Experiment gives GaAs (F-43m) a bulk modulus of 74.8 GPa. We ran r²SCAN on rock-salt GaAs (Fm-3m) and found that its bulk modulus is 86 GPa. We ran PBEsol on KMnBi (P4/nmm, tetragonal) and found that its bulk modulus is 22 GPa. When SrVBi2 (I4/mmm) is calculated with SevenNet-0 (machine-learned potential), the bulk modulus is 42 GPa. We ran PET-OMat-S (machine-learned potential) on ZrMnGa₂ (Cmmm, orthorhombic) and found that its bulk modulus is 101 GPa.